First-principles data

When the (100) facet of C54 titanium digermanide (film 6.2 angstroms in thickness) is calculated with DFT (LDA), the electron work function is 4.29 eV.

We ran DFT-PBEsol on a slab cut parallel to the (11-20) plane of ordered Mg0.5Zn0.5O (≈8-Å-thick layer, film plane {110} in the underlying cubic frame) and found that its length of lattice vector a is 5.559 Å, its b-axis lattice constant is 5.602 Å, its nearest-neighbor distance averaged over all atoms is 1.918 Å and its separation of the outermost nuclei along the surface normal is 6.456 Å.

We ran DFT (LDA) on Hf2TiSnS8 (Pm, No. 6) (remark: doubtful: it includes the strain energy of another functional's geometry) and found that its E_f is -1.30 eV per atom.

We ran HSE06@PBE on a sheet of 3R-MoS2 (R3m) (2 layers) (remark: doubtful) and found that its E_vac − E_VBM is 5.53 eV. When MoS2 (2H monolayer, P63/mmc) is measured, the ionisation energy is 6.02 eV (monolayer, UPS).